DFT-r2SCAN predicts that In2SrBa2As4 (space group C2/m) (ε_biax = +0.8% in the (001) plane) has a calculated band gap of 0.40 eV.
rev-vdW-DF2 predicts that 3R-MoSe2 (space group R3m) (-2% uniaxial strain along [0001]) has a hole mass (harmonic mean over directions) of 0.874 m_e, an energy relative to the unstrained cell of 1.418 meV/atom and a uniaxial stress, positive in tension of -1.013 GPa. When MoSe2 (P63/mmc) is measured, the hole mass is 0.6 m_e (monolayer, 80 K, micro-ARPES).
MACE-MPA-0 (machine-learned potential) gives AgCo (space group P4/nmm) a lowest optical phonon at the zone centre (negative if imaginary) of 74.77 cm⁻¹.
PET-OMat-S (machine-learned potential) gives CrRu2TaN4 (space group R3m) (remark: without LO-TO splitting) a top optical phonon of 617 cm-1.